Calculated properties

Compound  Symmetry  Theory  V/N [Å³/atom]  lab value
FeCo4  I4/mmm  SevenNet-0 (machine-learned potential)  11  -
AgLiS  F-43m  SevenNet-0 (machine-learned potential)  18  -
tetragonal germania  -  rigid-ion Morse (force field)  9  volume 9.26 Å³/atom (diffraction)
AgInTe2  Fdd2  PET-OMat-S (machine-learned potential)  35  AgInTe2 (I-42d): volume 33.02 Å³/atom (diffraction)
AlGa4P4Sb  Cm  PET-MAD-S 1.6 (machine-learned potential)  22  -
BAs  P63/mmc  LDA  18  BAs (F-43m): volume 13.63 Å³/atom (diffraction)
BiSbSeTe2  C2/m  PET-MAD-S 1.6+D3(BJ) (machine-learned potential)  32  -
Nb3Sb  Pm-3n  LAK  19  volume 18.19 Å³/atom (diffraction)
rock-salt NaBr  Fm-3m  GGA-PBE  27  volume 26.65 Å³/atom (305 K, diffraction)
SnSSe  Cm  vdW-DF-C09  24  -
TiAlO3  R3c  GGA-PBEsol  9  -
InBAl8As6Sb4  Pm  GGA-PBEsol  25  -
Y3NbO7  Cmcm  LDA  12  -
manganese aluminum boride MAB phase  -  SevenNet-l3i5 (machine-learned potential)  9  volume 9.35 Å³/atom (diffraction)
MgCdZn2O4  Amm2  r²SCAN  13  -
Hf3Sn3O2  P-62m  GGA-PBEsol  19  -
Nb2VMoO6  R3  GGA-PBEsol  11  -
In3GaSe3S  Pm  SevenNet-l3i5+D3(BJ) (machine-learned potential)  28  -
Ag2PAs2Br  Pmn21  PET-OMat-S (machine-learned potential)  26  -
ordered Sn0.5Si0.5O2  Cmmm  r²SCAN  10  -
rock-salt cesium chloride  -  PW91  44  volume 43.24 Å³/atom (diffraction)
zinc rhodium oxide spinel  -  GGA-PBEsol  11  volume 11.12 Å³/atom (diffraction)
fcc gold  -  r2SCAN+rVV10  17  volume 16.88 Å³/atom (293 K, diffraction)
ordered Hf0.5Zr0.5O2  Pmmn  GGA-PBEsol  11  -